First-principles data

SrMn7O12 in Im-3, -1% biaxial strain in the (001) plane | PBEsol | average DOS within approximately ±0.4 eV of the Fermi level 0.350 states/eV per atom | largest on-site spin moment 3.738 Bohr magnetons | E_strain 2.274 meV per atom | average in-plane stress (tensile positive) -3.332 GPa
MgZn5Se2Te4 in #156 | AM05 | reciprocal of the direction-averaged inverse hole effective mass 0.291 m₀
MnZn in #123, ferromagnetic alignment | PBEsol+SOC | average DOS within approximately ±0.4 eV of the Fermi level 0.756 states/eV per atom | largest on-site spin moment 2.798 Bohr magnetons | magnitude of the largest atomic orbital magnetic moment 0.006 Bohr magnetons [observed: Mn0.50Zn0.50 (alloy, β1, CsCl type, Pm-3m): ordered moment 3.4 μB (for Mn, canted, total Mn moment, neutron diffraction)]
CeNiSi in #109 | PBEsol | elastic constant C33 173.2 GPa | elastic constant C44 28.83 GPa | VRH Poisson's ratio 0.388 | polycrystalline longitudinal sound velocity 4.715 km s⁻¹ | isotropic aggregate VS 2.020 km s⁻¹ | Debye temperature from elastic wave velocities 258.6 K
HfZr2CrC4 in #1, atomic ordering with P1 symmetry | MACE-MPA-0 (machine-learned potential) | cell volume per atom 12 Å^3/atom
UCuSb2 in #129 | LDA | formation energy from the elements -0.1 eV atom⁻¹
ordered CdS0.8Te0.2 in #82 | PBEsol | electron band mass 0.09 m₀
ordered Sn0.4375Ge0.4375Si0.125 in #156, -2% equibiaxial strain in (10-10) | PBEsol | cell volume per atom 27 Å^3/atom
Ru7Pt in #123 | WC | formation energy from the elements 0.1 eV atom⁻¹
Ca4RuO6 in #167, -1.6% axial strain in the [0001] direction | PBEsol | magnetic moment per atom 0.2 μB per atom
gamma-silicon nitride, +3% equibiaxial strain in (111) | HSE06 | lattice constant a 7.846 Å | calculated density 3.861 g/cm3 | average nearest-neighbour interatomic distance 1.827 Å | smallest first-neighbour distance of silicon 1.768 Å | first-shell Si bond distance (max.) 1.908 Å | strain along the (111) plane normal -0.636 % [observed: unstrained Si3N4 (γ, Fd-3m): a = 7.8 Å (powder, X-ray diffraction), density 4 g/cm³]
MgPbSnTe3 in P3m1 | BEEF-vdW | formation energy from the elements -0.5 eV atom⁻¹
ZrTaPt8 in Cmmm | r²SCAN (remark: doubtful: the k-mesh, or the interpolation on it, may be too coarse) | average DOS within approximately ±0.2 eV of the Fermi level 1.132 states/eV per atom
Zr2SeS in P-3m1 | MACE-MPA-0 (machine-learned potential) | bulk elastic modulus 152 GPa
C10H12Br2CuN4O2 in P-1, at 4 GPa | r2SCAN+D3(BJ) | magnetic moment per atom 0.0 μB per atom
Fe4PtPd3 in #12 | r²SCAN | average DOS within approximately ±0.2 eV of the Fermi level 0.585 states/eV per atom | DOS spin polarization near EF -54.71 % | largest on-site spin moment 3.179 Bohr magnetons
Ni2AuIn in P4/mmm | r²SCAN | Debye temperature from elastic wave velocities 312.6 K
MnCoPtAl in #216 | TPSS | magnetic moment per atom 1.3 μB per atom
CoIr3 in #221 | LDA | average DOS within approximately ±0.2 eV of the Fermi level 1.391 states/eV per atom | mean Fermi speed 4.102 10⁵ m/s
InCuO in #11, at p = 4.5 GPa | HSE06 | average DOS within approximately ±0.4 eV of the Fermi level 0.074 states/eV per atom
MnFeCu2Te4 in #111 | PBEsol | magnetic moment per atom 0.0 μB per atom
silicon in #12, +2.4% equibiaxial strain in (010) | PET-MAD-S 1.6 (machine-learned potential) | cell volume per atom 22 Å^3/atom [observed: unstrained Si (Fd-3m): volume 20.02 Å³/atom (300 K, diffraction)]
ordered TiSi0.5Ge0.5 in #12, +0.5% equibiaxial strain in (100) | r²SCAN | cell volume per atom 15 Å^3/atom
C14H18Cu2Cl4N2 in C2/m | SevenNet-l3i5+D3(BJ) (machine-learned potential) (remark: doubtful: it relaxed to a cell whose proportions differ from the given one's by over 8%) | formation energy from the elements -0.2 eV atom⁻¹
LuAlB2O6 in #148, +0.8% equibiaxial strain in (0001) | HSE06 | calculated smallest valence-to-conduction band gap at the same k-point 7.828 eV | median of the optical transition energies 14.01 eV | E_strain 1.475 meV per atom | average in-plane stress (tensile positive) 3.423 GPa
Sn2ZrS4Te2 in #164, -2.25% axial strain in the [11-20] direction | r2SCAN+rVV10 | lattice constant a 3.791 Å | cell length c 18.91 Å | calculated density 5.099 g/cm3 | average nearest-neighbour interatomic distance 2.656 Å | smallest first-neighbour distance of sulfur 2.583 Å | first-shell S bond distance (max.) 2.629 Å
C18H10Cl2O2S2 in #2, -0.75% axial strain in the [100] direction | r2SCAN+D3(BJ) (remark: doubtful) | electron band mass 5.91 m₀
Cr3Au5 in #65, +3% equibiaxial strain in (001) | PET-OMat-S (machine-learned potential) (remark: not the ground state) | E_strain 11.98 meV per atom | average in-plane stress (tensile positive) 3.462 GPa
ordered In0.2Ga0.2Al0.6P in #160, +3.6% equibiaxial strain in (0001) | SCAN | electron band mass 0.17 m₀
Cu3W13 in #38 | HSE06 | formation energy from the elements 0.3 eV atom⁻¹
Rh4NiSi2 in R-3m | r²SCAN | cell volume per atom 13 Å^3/atom
2H-niobium disulfide | rMS-RPBEl (remark: doubtful: it includes the strain energy of another functional's geometry) | relative energy E_rel (reference: R3m structure) -20.47 meV per atom